Computed values

formula	symmetry	theory	calculated band-gap energy [eV]	expt.
NaCl (table salt)	-	HSE06	6.7	band gap = 9.0 eV (approximate, optical absorption)
KLiS	F-43m, cubic	PBE	3.4	-
LiFe2O3	C2/m, monoclinic	r2SCAN+U	0.5	-
NaLi5O3	Amm2, orthorhombic	r2SCAN	4.6	-
half-Heusler LiMgAs	-	DD-r2SCANH with spin-orbit coupling	2.3	-
Mo2AlSi3	C2, monoclinic	r2SCAN	0.0	-
K2SiF6	P-3m1	HSE06	9.7	K2SiF6 (Fm-3m): optical gap = 9.6 eV (powder, 7.3 K, exciton peak in synchrotron VUV luminescence excitation spectrum)
fergusonite lutetium orthotantalate	C2/c, monoclinic	HSE06	5.7	-
Na2H2F3(HF2)	P2	HSE06	8.2	-
3R-tungsten disulphide	R3m, rhombohedral	HSE06	1.6	optical gap = 2.07 eV (3R)
In2Po2Te	Cc, monoclinic	r2SCAN+rVV10	0.5	-
TiFeCoGe	F-43m	r2SCAN	0.0	-